Simulation summary

Formula  Symmetry  System  Functional  Remark  Result  observed
tetragonal GeSeS  P4/mbm  -  hybrid DFT (HSE06)  without LO-TO splitting  maximum zone-center phonon frequency (no LO-TO splitting) 501 1/cm  -
orthorhombic Fe₂Rh₅Si  Pbam  -  MACE-MPA-0 (machine-learned potential)  -  incompressibility 222 GPa  -
orthorhombic FeSbP  Pmn2₁  -  DFT-PBEsol  -  lowest zone-centre optic mode frequency (negative when imaginary) 95.49 1/cm  -
monoclinic Ni₃Au₃Sn₂  Pm  -  DFT (r2SCAN)  -  smallest first-neighbour distance of tin 2.556 angstrom; distance from Sn to its farthest first-shell neighbor 3.139 angstrom  -
hexagonal VInO₃  P6₃/mmc  -  DFT (r2SCAN)  -  largest local spin magnetic moment μ_spin 1.922 Bohr magnetons; median ħω of optical transitions 6.047 eV  -
monoclinic BiSe₂ (bismuth diselenide)  C2/m  +1.5% biaxial strain in the (001) plane, other dimensions held  r²SCAN+D3(BJ)  -  mean distance to the closest neighbouring atom 2.604 angstrom; smallest first-neighbour distance of selenium 2.363 angstrom; distance from Se to its farthest first-shell neighbor 2.978 angstrom  -
Mg3HgZnS5  R3m  +1% biaxial strain in the (11-20) plane  DFT (r2SCAN)  -  strain energy 1.403 meV/atom; mean biaxial stress (tension positive) 1.031 GPa  -
rhombohedral Mn₃NiSi₄  R3  -  DFT-PBEsol  -  N(E) within ~0.2 eV of EF 0.733 states/eV per atom; DOS spin polarization near EF 2.01 %; largest local spin magnetic moment μ_spin 0.387 Bohr magnetons  -
trigonal SrCu₂GeSb₂  P3̄m1  -  hybrid DFT (HSE06)  -  enthalpy of formation -0.29 eV per atom  -
triclinic C₄H₈N₂O₂Se  P1̄  at 4.5 GPa  r²SCAN+D3(BJ)-ATM  -  cell volume per atom 8.1 A^3/atom  -
tetragonal Sc₃Co₂Zn  P4/mmm  -  PBEsol+SOC  -  N(E) within ~0.2 eV of EF 0.606 states/eV per atom; largest local spin magnetic moment μ_spin 0.016 Bohr magnetons  -
tetragonal ReNi₅Al  P4/mmm  -  WC  -  N(E) within ~0.4 eV of EF 0.885 states/eV per atom  -
tetragonal AuCu₂Li  I4̄m2  -  PET-MAD-S 1.6 (machine-learned potential)  -  isotropic shear modulus μ (Hill approximation) 38.05 GPa; Hill Young's modulus EH 101.4 GPa; elastic stiffness constant C11 136.4 GPa; elastic stiffness constant C12 86.62 GPa; elastic stiffness constant C13 86.25 GPa; elastic stiffness constant C33 120.5 GPa  -
tetragonal Ti₄CrNi₃  P4/mmm  -  AM05  doubtful: it includes the strain energy of another functional's geometry  enthalpy of formation -0.28 eV per atom  -
rhombohedral Ti₃Nb₃Pb₂  R32  -  DFT (r2SCAN)  -  ρ_calc 9.217 g/cm^3; mean distance to the closest neighbouring atom 2.732 angstrom; a-axis length 7.515 angstrom; lattice parameter c 9.245 angstrom; avg. NN distance at the Pb site (12 neighbors) 2.978 angstrom  -
tetragonal Zr₄AuIn₃  P4/mmm  -  SevenNet-0 (machine-learned potential)  -  enthalpy of formation -0.37 eV per atom  -
orthorhombic Pt₃Cu₃Al₂  Pmmm  -  EAM (force field)  doubtful: it relaxed to a cell whose proportions differ from the given one's by over 8%  isotropic shear modulus μ (Hill approximation) 50.11 GPa; Hill Young's modulus EH 136.4 GPa; Poisson's ratio (Voigt–Reuss–Hill average) 0.361; isotropic aggregate VP 4.261 km s⁻¹; aggregate shear-wave velocity VS 1.988 km s⁻¹; ΘD (elastic) 279.3 K  -
rhombohedral KScIn₂Br₆  R3  R3 order with 100% unlike pairs  DFT (r2SCAN)  -  cell volume per atom 35.7 A^3/atom  -
SrMgZnF6  P312  -1% biaxial strain in the (0001) plane  AM05  -  calculated band gap 5.43 eV  -
orthorhombic ordered In₀.₂Ga₀.₈P₀.₈Sb₀.₂  Imm2  -  DFT-PBEsol  -  enthalpy of formation -0.26 eV per atom  -
monoclinic C₂H₄N₄  P2₁/c  at 0.5 GPa  evGW0@PBEsol  -  calculated direct band gap 7.820 eV  -
hexagonal Gd₃Cu₈Ga₄  P6₃mc  -  PBE+U  -  enthalpy of formation -0.33 eV per atom  -
Nb5Cd2  I4/mmm  -  PET-OMat-S (machine-learned potential)  -  lowest zone-centre optic mode frequency (negative when imaginary) 51.30 1/cm  -
tetragonal ordered Mg₀.₂₅Hg₀.₅Zn₀.₂₅Te  P4̄m2  -  DFT (r2SCAN)  -  hole conductivity effective mass (directional harmonic mean) 0.162 m_e; isotropic shear modulus μ (Hill approximation) 15.56 GPa; Hill Young's modulus EH 41.50 GPa; elastic stiffness constant C11 67.23 GPa; elastic stiffness constant C12 22.50 GPa  -
monoclinic Mg₂GaSbN₄  Pm  -  M08-SO  -  calculated band gap 4.17 eV  -
tetragonal Au₅Zn₄Al  P4/mmm  -  PET-OMAD-S (machine-learned potential)  -  cell volume per atom 15.4 A^3/atom  -
monoclinic C₃H₄I₂O₂  P2₁/c  at 0.5 GPa  MS-B86bl  -  calculated band gap 3.15 eV  -
rhombohedral VS₂H  R3m  -  DFT (LDA)  -  lowest zone-centre optic mode frequency (negative when imaginary) 253.8 1/cm  -
ε-Ti2N  P42/mnm  +2.4% biaxial strain in the (100) plane  SG4  -  N(E) within ~0.2 eV of EF 0.503 states/eV per atom; strain energy 15.34 meV/atom; mean biaxial stress (tension positive) 8.522 GPa  -
monoclinic LiIn₂GaI₄  P2/m  -  DFT-PBEsol  -  avg. NN distance at the Li site (6 neighbors) 3.066 angstrom  -
Cr2TaMoC4  Pmm2  +1.5% uniaxial strain along [010], other dimensions held  MS2  -  N(E) within ~0.2 eV of EF 0.485 states/eV per atom  -
α-cristobalite germanium dioxide  P4₁2₁2  -  PET-OMAD-S (machine-learned potential)  -  cell volume per atom 14.8 A^3/atom  GeO2 (P42/mnm): volume 9.26 Å³/atom (diffraction)